Calculated properties

[HISS] SiC in Pbca, no. 61: band gap calculated with HISS = 3.87 eV, calculated smallest vertical gap relative to the band gap Eg, both from HISS = 0.07 eV [measured: SiC (4H, P63mc): band gap 3.26 eV (below 5 K)]
[HISS] ZnLi2SiSe2S2 in Pmn21, no. 31: band gap calculated with HISS = 4.12 eV, calculated smallest vertical gap relative to the band gap Eg, both from HISS = 0.10 eV
[HISS] CdGeN2 in I-42d: band gap calculated with HISS = 2.79 eV, calculated smallest vertical gap relative to the band gap Eg, both from HISS = 0.00 eV
[HISS] Zn3Mg4O7 in C2/m, no. 12: band gap calculated with HISS = 5.16 eV, calculated smallest vertical gap relative to the band gap Eg, both from HISS = 0.79 eV
[HISS] spinel In2CdS4: band gap calculated with HISS = 2.84 eV, calculated smallest vertical gap relative to the band gap Eg, both from HISS = 0.14 eV [measured: band gap 2.3 eV (thiospinel, powder, UV-vis/NIR diffuse reflectance)]
[HISS] Be3B2O3N2 in R3m, no. 160: band gap calculated with HISS = 7.73 eV, calculated smallest vertical gap relative to the band gap Eg, both from HISS = 1.56 eV
[HISS] BeZnS2 in Pca21, no. 29: band gap calculated with HISS = 4.89 eV, calculated smallest vertical gap relative to the band gap Eg, both from HISS = 0.00 eV
[HISS] CdLi2As4O12 in R-3, no. 148: band gap calculated with HISS = 6.15 eV, calculated smallest vertical gap relative to the band gap Eg, both from HISS = 0.11 eV
[HISS] B6N5 in P21/c, no. 14: band gap calculated with HISS = 0.87 eV, calculated smallest vertical gap relative to the band gap Eg, both from HISS = 0.26 eV
[HISS] Tl2GeO3 in Pnma, no. 62: band gap calculated with HISS = 3.70 eV, calculated smallest vertical gap relative to the band gap Eg, both from HISS = 0.12 eV
[HISS] BeSe in R3m, no. 160: band gap calculated with HISS = 4.40 eV, calculated smallest vertical gap relative to the band gap Eg, both from HISS = 1.16 eV [measured: BeSe (F-43m): band gap 4.0 eV]
[HISS] BaMg2Ga2N4 in P4/m: band gap calculated with HISS = 3.54 eV, calculated smallest vertical gap relative to the band gap Eg, both from HISS = 0.00 eV
[HISS] CdAs2O6 in P63/mcm, no. 193: band gap calculated with HISS = 5.36 eV, calculated smallest vertical gap relative to the band gap Eg, both from HISS = 0.08 eV
[HISS] CaAs2O6 in P-31m, no. 162: band gap calculated with HISS = 6.87 eV, calculated smallest vertical gap relative to the band gap Eg, both from HISS = 0.28 eV
[HISS] LaCa3H9 in P3m1, no. 156: band gap calculated with HISS = 2.35 eV, calculated smallest vertical gap relative to the band gap Eg, both from HISS = 0.38 eV
[HISS] TiHfBa2O6 in Fm-3m, no. 225: band gap calculated with HISS = 4.74 eV, calculated smallest vertical gap relative to the band gap Eg, both from HISS = 0.00 eV [measured: BaHf0.5Ti0.5O3 (alloy, amorphous): optical gap 4.6 eV (film, direct allowed transition fit, spectroscopic ellipsometry)]
[HISS] Ga5AgBa4Se12 in P-4, no. 81: band gap calculated with HISS = 3.14 eV, calculated smallest vertical gap relative to the band gap Eg, both from HISS = 0.00 eV
[HISS] Lu2Zn4HfO4S5 in I-4m2: band gap calculated with HISS = 4.27 eV, calculated smallest vertical gap relative to the band gap Eg, both from HISS = 0.05 eV
[HISS] Al2Cd15Ca2Si6O32 in P-1, no. 2: band gap calculated with HISS = 4.05 eV, calculated smallest vertical gap relative to the band gap Eg, both from HISS = 0.00 eV
[HISS] ZnCu2Ge5P8 in P-4, no. 81: band gap calculated with HISS = 0.77 eV
[HISS] Zn5SeS4 in I-4m2, no. 119: band gap calculated with HISS = 3.56 eV, calculated smallest vertical gap relative to the band gap Eg, both from HISS = 0.00 eV
[HISS] ScLuBa2H2O4 in I4/mmm, no. 139: band gap calculated with HISS = 4.38 eV, calculated smallest vertical gap relative to the band gap Eg, both from HISS = 0.43 eV